Simulation summary

At the PET-OMat-S (machine-learned potential) level, GeBiSbSe<sub>4</sub> [I-4m2, No. 119] (remark: without LO-TO splitting) shows a highest phonon wavenumber at q = 0 (without LO–TO splitting) of 131 cm^-1.
At the PET-OMat-S (machine-learned potential) level, zinc-blende ZnTe (+2.4% biaxial strain in the (001) plane, other dimensions held) (remark: without LO-TO splitting) shows a highest phonon wavenumber at q = 0 (without LO–TO splitting) of 153 cm^-1. Experimentally, unstrained ZnTe (F-43m) has a highest zone-centre phonon of 176.8 cm⁻¹ (inelastic neutron scattering at room temperature).
At the WC level, 2H-CuGaO2 [P63/mmc] (-1% biaxial strain in the (0001) plane) (remark: without LO-TO splitting) shows a highest phonon wavenumber at q = 0 (without LO–TO splitting) of 759 cm^-1. Experiment gives unstrained CuGaO2 (rhombohedral delafossite, R-3m) a highest zone-centre phonon of 729 cm⁻¹ (Raman spectroscopy).
According to PET-MAD-S 1.6 (machine-learned potential), Bi<sub>2</sub>In<sub>2</sub>Li<sub>3</sub> [C2/m, No. 12] (remark: without LO-TO splitting) has a highest phonon wavenumber at q = 0 (without LO–TO splitting) of 368 cm^-1.